Calculated properties

We ran HISS on the (010) surface of InGa4As4Sb (Cm) (8.2 Å film) and found that its computed minimum vertical band gap is 1.954 eV.
When Snᵢ[0] in Au₂CuSn₄ (C2/m, No. 12) (28-site supercell) is calculated with r2SCAN, the maximum host-atom displacement is 2.634 angstrom.
When CuPdAu₇ (P312, No. 149) is calculated with HSE06, the computed Eg is 0.00 eV.
When the (112̄0) facet of RbFeO₆I (P312, No. 149) (10.1 Å thick film) is calculated with vdW-DF-cx, the electron affinity χ is 5.80 eV.
We ran HSE06 on the (112̄0) facet of BaSrRhGe (R3m, No. 160) (4.3 Å thick film) and found that its electron work function is 2.52 eV.
As measured, InBr3 (C2/m) has a volume of 30.33 Å³/atom (diffraction). When InBr3 (C2/m) is calculated with BEEF-vdW, the average volume per atom is 35.2 A^3/atom.
When V_Co[0] (site 4 of 4) in Ta₂NbWCo₈ (P3m1, No. 156) (pure-element reservoirs, 36-atom supercell) is calculated with PBEsol, the E_f is 2.15 eV.
We ran PBEsol on Mg₈Sb₃AsN₂ (Amm2, No. 38) and found that its electronic DOS in a window of about ±0.4 eV centered on the Fermi energy is 0.394 states/eV per atom and its mixing energy relative to Mg₄Sb₂N and Mg₄As₂N in the I4/mmm structure is 10.88 meV per atom.